{"compound": "MgCdZn2Te4", "space_group": "P-4m2", "method": "PBE+D3", "enthalpy of formation [eV per atom]": -0.42}
{"compound": "CsLaMoO5", "space_group": "P4/nmm", "system": "at 3 GPa", "method": "DFT-PBE", "remark": "doubtful", "effective mass of electrons [m0]": 6.67}
{"compound": "bismuth scandate", "space_group": "Pm-3m", "method": "DFT-PBEsol", "calculated Eg^dir [eV]": 1.013}
{"compound": "Fe3Co3S8", "space_group": "R-3m", "system": "+1.5% biaxial strain in the (0001) plane", "method": "DFT-PBE", "N(E) within ~0.4 eV of EF [states/eV per atom]": 0.874, "spin polarisation near the Fermi level [%]": -25.34, "largest single-site spin moment (m_max) [μ_B]": 1.550, "strain-induced change in total energy [meV atom⁻¹]": 3.470, "half-trace of the in-plane stress tensor (compression negative) [GPa]": 2.512}
{"compound": "Hf2TaC3", "space_group": "Immm", "method": "PET-OMAD-S (machine-learned potential)", "bulk elastic modulus [GPa]": 257}
{"compound": "NbSSe", "space_group": "P-6m2", "method": "PBE+D3(BJ)", "theoretical density [g cm⁻³]": 5.668, "average distance from each atom to its closest neighbor [Å]": 2.531, "cell length a [Å]": 3.360, "c-axis lattice parameter [Å]": 12.22, "mean Nb-site bond distance (CN = 6) [Å]": 2.531}
{"compound": "yttrium orthoaluminate", "space_group": "Imma", "method": "MACE-MPA-0 (machine-learned potential)", "volume per atom [Å3/atom]": 10.4, "measured": "YAlO3 (P63/mmc): volume = 12.34 Å³/atom (diffraction)"}
{"compound": "TiPS3", "space_group": "R-3", "method": "DFT (LDA)", "N(E) within ~0.2 eV of EF [states/eV per atom]": 0.548, "spin polarisation near the Fermi level [%]": 10.91, "largest single-site spin moment (m_max) [μ_B]": 0.349}
{"compound": "cobalt aluminide", "space_group": "P213", "system": "+1% uniaxial strain along [001]", "method": "EAM (force field)", "strain-induced change in total energy [meV atom⁻¹]": -0.305, "σ (uniaxial, tension positive) [GPa]": -1.032}
{"compound": "titanium dioxide(B)", "system": "+3% biaxial strain in the (001) plane", "method": "GFN1-xTB (tight binding)", "volume per atom [Å3/atom]": 11.0, "measured": "unstrained TiO2 (P42/mnm): volume = 10.38 Å³/atom (diffraction)"}
{"compound": "Zr2GeSiO8", "space_group": "P-4m2", "system": "-1.5% biaxial strain in the (100) plane", "method": "DFT-PBEsol", "volume per atom [Å3/atom]": 24.2}
{"compound": "GaBAs2", "space_group": "P-6m2", "method": "DFT (LDA)", "volume per atom [Å3/atom]": 22.2}
{"compound": "CoNiCuAl3", "space_group": "Amm2", "method": "AM05", "N(E) within ~0.2 eV of EF [states/eV per atom]": 0.443}
{"compound": "Li4NiPdAs4", "space_group": "C2/m", "method": "PET-OMat-S (machine-learned potential)", "bulk elastic modulus [GPa]": 47}
{"compound": "WMo3N4", "space_group": "P-3m1", "method": "DFT (LDA)", "N(E) within ~0.2 eV of EF [states/eV per atom]": 0.355}
{"compound": "Al6PAs5", "space_group": "P3m1", "method": "PBEsol+D3(BJ)", "hole eff. mass (directional harmonic avg.) [m0]": 0.256}